Within DFT (PBEsol), Hf2TlC MAX phase (10-10) (5.7 Å slab) is found to have a calculated VBM–CBM gap of 0.00 eV.
Within r2SCAN meta-GGA, Zr3Te (110) (space group P4/mmm) (10.5 Å slab) is found to have a calculated VBM–CBM gap of 0.00 eV.
Within r2SCAN meta-GGA, Ca3V2O8 (space group C2/m) is found to have a calculated VBM–CBM gap of 3.85 eV. In experiments on Ca3V2O8 (R3c), the band gap is 3.55 eV (powder, UV-vis diffuse reflectance).
Within DFT-LDA, MgZrIrIn (110) (space group F-43m) (4.6 Å slab) is found to have a calculated VBM–CBM gap of 0.00 eV.